First-principles data

ZnAu2Ti (P4/mmm, no. 123), spin-paired calculation by r2SCAN → average volume per atom 16 Å^3/atom
BiSbTe3 (R3m, no. 160) by HSE06+D3 → average volume per atom 31 Å^3/atom
xenotime YPO4 (I41/amd, no. 141) by r2SCAN → average volume per atom 12 Å^3/atom; vs measured: volume = 11.87 Å³/atom (diffraction)
InCrO3 (R3c) by r2SCAN+U+rVV10 → average volume per atom 11 Å^3/atom
MoLi2O3S (Pmn21, no. 31) by r2SCAN+rVV10 → average volume per atom 16 Å^3/atom
Al2ZnGeN4 (I-4, no. 82) by r2SCAN+rVV10 → average volume per atom 11 Å^3/atom
Mo2Rb2O7 (Ama2, no. 40) by r2SCAN+rVV10 → average volume per atom 17 Å^3/atom; vs measured: volume = 17.76 Å³/atom (293 K, diffraction)
CaBe2BN3 (Amm2) by r2SCAN+rVV10 → average volume per atom 11 Å^3/atom